Compound & Symmetry & Theory & Volume [Å³/atom] & expt. \\
\hline
orthorhombic dicalcium ruthenate & #61 & HSE06 & 13 & volume = 12.69 Å³/atom (diffraction) \\